First-principles data

SCAN run on NbSF2 (P4/mmm) finished: volume = 19.8 Å^3/atom
GGA-PBE run on GeSi5C5Sn (Cm), +3.6% shear, axes [100] and [010] finished: average DOS within approximately ±0.4 eV of the Fermi level = 0.089 states/eV per atom
GGA-PBEsol run on Li2AuGe (F-43m), at 1.5 GPa finished: average DOS within approximately ±0.2 eV of the Fermi level = 0.249 states/eV per atom, ⟨v_F⟩ = 9.971 10⁵ m/s
PBE+U run on Eu2AgGe3 (Fddd) finished: net magnetization = 2.37 μB per atom
HSEsol run on CdMnSSe (Cm), +1.2% shear, axes [010] and [001] finished: maximum local spin moment = 4.400 μB
PET-OMat-S (machine-learned potential) run on Hf2Sn2PI (P4mm) finished: bulk modulus B = 87 GPa
GGA-PBEsol run on HfZrO4 (P21/c) finished: volume = 12.5 Å^3/atom
r²SCAN run on Ba2YInSe5 (Cmc21), biaxial ε_∥ = +1.5%, (001) plane finished: maximum first-shell bond length around selenium = 2.973 Å, perpendicular strain ε_⊥ along the (001) normal = -1.431 %
GGA-PBEsol run on Co3Mn2S2 (R-3m), biaxial ε_∥ = -1.5%, (0001) plane finished: volume = 12.2 Å^3/atom
AM05 run on SnGeAs2 (I-42d) finished: calculated band gap = 0.00 eV
EAM (force field) run on Fe3Ni2 (P4/mmm) (remark: doubtful: it relaxed to a cell whose proportions differ from the given one's by over 8%) finished: volume = 10.6 Å^3/atom
GGA-PBE run on GeHf2O6 (C2) finished: Debye temperature from elastic wave velocities = 191.1 K
r²SCAN run on face-centered cubic aluminum, at p = 16 GPa finished: volume = 13.9 Å^3/atom; vs expt.: Al (Fm-3m) at ambient pressure: volume = 16.41 Å³/atom (diffraction)
GGA-PBEsol run on lanthanum scandate (LaScO3) (P63/mmc) (remark: without LO-TO splitting) finished: ω_max(Γ) = 686 cm⁻¹
PET-MAD-S 1.6 (machine-learned potential) run on Au4CuAgSn6 (P3m1), [0001] axis strained uniaxially by +1% finished: volume = 22.4 Å^3/atom
GGA-PBE run on AlCu2InO4 (P-3m1) finished: volume = 12.2 Å^3/atom
MACE-MPA-0 (machine-learned potential) run on HgCdTe2 (P63mc) finished: volume = 36.9 Å^3/atom
LDA run on GeSi5C6 (P31m), biaxial ε_∥ = +1%, (10-10) plane finished: electron effective mass = 0.34 m₀
SCAN run on Na3AsTe4 (I-42m), at 3 GPa finished: average DOS within approximately ±0.4 eV of the Fermi level = 0.263 states/eV per atom
LDA run on Mg2Co3Ni3C2 (P-4m2) (remark: doubtful: it includes the strain energy of another functional's geometry) finished: formation energy per atom = -0.07 eV/atom
r²SCAN run on K2V9O19 (C2/m) finished: maximum local spin moment = 1.430 μB
PBE+D3 run on Al2B2N3P (R3m) finished: calculated band gap = 0.00 eV
rigid-ion Morse (force field) run on ordered Mg0.5Zn0.5O (R3m), biaxial ε_∥ = -1.2%, (0001) plane finished: volume = 11.7 Å^3/atom
PET-OMat-S (machine-learned potential) run on LiCu6Cd (P4/mmm) finished: formation energy per atom = 0.02 eV/atom